{"compound": "trigonal ordered Mg0.5Zn0.5Se", "space_group": "No. 156", "system": "-1% [0001] uniaxial strain", "method": "B1WC", "calculated smallest direct gap [eV]": 2.632}
{"compound": "tetragonal Ga2NaKSi2", "space_group": "No. 99", "system": "lattice parameters set to KNaAl2Si2 values", "method": "PBEsol", "remark": "doubtful", "density of states within about 0.2 eV of the Fermi level [states/eV per atom]": 0.140}
{"compound": "tetragonal ordered Ta0.5Nb0.5Mo", "space_group": "No. 123", "method": "r2SCAN", "density of states within about 0.2 eV of the Fermi level [states/eV per atom]": 0.625, "mean Fermi velocity [10⁵ m/s]": 6.949, "Drude plasma energy (mean over directions) [eV]": 7.955, "Drude plasma energy (in the basal plane) [eV]": 7.986, "Drude plasma energy (along c) [eV]": 7.893, "resistivity times mean free path, ρλ (mean over directions) [10⁻¹⁶ Ω m²]": 6.864}
{"compound": "Ba2La4S7O", "space_group": "R3m", "method": "r2SCAN", "mean electronic relative permittivity": 4.549, "long-wavelength refractive index (mean over directions)": 2.133, "birefringence (extraordinary less ordinary index)": 0.023}
{"compound": "Ca2ZnSSe2", "space_group": "Cmc21", "method": "PBEsol", "mean electron effective mass [electron masses]": 0.29}
{"compound": "YLiSe2", "space_group": "P-3m1", "method": "LDA (VWN)", "mean electron effective mass [electron masses]": 0.50}
{"compound": "orthorhombic CuRuNb2", "space_group": "No. 65", "method": "HSE06", "volume [Å³ per atom]": 15.2}
{"compound": "bixbyite In2O3", "system": "+2.4% isotropic strain within the (001) plane", "method": "r2SCAN", "volume [Å³ per atom]": 13.4, "observed": "unstrained In2O3 (Ia-3): volume 12.94 Å³/atom (diffraction)"}
{"compound": "tetragonal Sr2SeF2", "space_group": "No. 139", "method": "PBEsol+D4+SOC", "remark": "without LO-TO splitting", "highest zone-center phonon frequency [cm⁻¹]": 321}
{"compound": "D019 Co3Mo", "space_group": "No. 194", "method": "r2SCAN", "lowest optical phonon at the zone centre (negative if imaginary) [cm⁻¹]": 130.3}
{"compound": "trigonal Zr3CN2", "space_group": "No. 164", "method": "PET-OMAD-S (machine-learned potential)", "shear modulus (Hill average) [GPa]": 144.1, "Young's modulus (Hill average) [GPa]": 357.3, "elastic constant C11 [GPa]": 412.3, "elastic constant C12 [GPa]": 127.1, "elastic constant C13 [GPa]": 150.4, "elastic constant C33 [GPa]": 380.8}
{"compound": "tetragonal ordered Ge0.125Si0.875", "space_group": "No. 121", "system": "+1% isotropic strain within the (001) plane", "method": "r2SCAN", "strain normal to the (001) plane [%]": -0.727}
{"compound": "tetragonal CoZn2MnSe4", "space_group": "No. 111", "system": "-0.75% [001] uniaxial strain", "method": "AM05", "net magnetic moment [μB per atom]": 0.93}
{"compound": "Hf2Pt2GaSb", "space_group": "I-42d", "method": "PET-OMAD-S (machine-learned potential)", "bulk modulus [GPa]": 147}
{"compound": "MgCu4P2", "space_group": "P42/mnm", "method": "PET-OMAD-S (machine-learned potential)", "lowest optical phonon at the zone centre (negative if imaginary) [cm⁻¹]": 73.15}
{"compound": "rhombohedral AlZnPSe", "space_group": "No. 160", "method": "LAK", "remark": "doubtful: it includes the strain energy of another functional's geometry", "formation energy [eV per atom]": -0.81}
{"compound": "monoclinic SiC3N4", "space_group": "No. 6", "method": "HISS", "calculated band gap [eV]": 3.34}
{"compound": "trigonal GaIn2PSb2", "space_group": "No. 156", "method": "PET-OMat-S (machine-learned potential)", "shear modulus (Hill average) [GPa]": 23.04, "Young's modulus (Hill average) [GPa]": 58.83, "elastic constant C11 [GPa]": 78.61, "elastic constant C12 [GPa]": 28.19, "elastic constant C13 [GPa]": 23.27, "elastic constant C33 [GPa]": 88.71}
{"compound": "orthorhombic Ga3InAs2Sb2", "space_group": "No. 38", "method": "PBEsol", "elastic Debye temperature [K]": 258.7}
{"compound": "orthorhombic AgYSrTe3", "space_group": "No. 63", "method": "PBEsol", "hole mass (harmonic mean over directions) [m_e]": 0.264, "shear modulus (Hill average) [GPa]": 13.57, "Young's modulus (Hill average) [GPa]": 36.68, "Poisson's ratio (Hill average)": 0.351, "longitudinal speed of sound in a polycrystal [km/s]": 3.078}
{"compound": "trigonal Ti6O", "space_group": "No. 162", "system": "+1% [11-20] uniaxial strain", "method": "PBEsol+DMFT", "largest lasting moment of a d shell in the paramagnet [μB]": 0.139, "largest instantaneous moment of a d shell [μB]": 1.652, "mass enhancement of the quasiparticles": 1.253}
{"compound": "TiCoPtGa", "space_group": "I-4m2", "system": "at 4 GPa", "method": "r2SCAN", "volume [Å³ per atom]": 13.3}
{"compound": "rhombohedral AuGeP", "space_group": "No. 160", "method": "r2SCAN", "formation energy [eV per atom]": -0.13}
{"compound": "monoclinic WKCsO2F4", "space_group": "No. 8", "method": "PBEsol", "volume [Å³ per atom]": 18.1}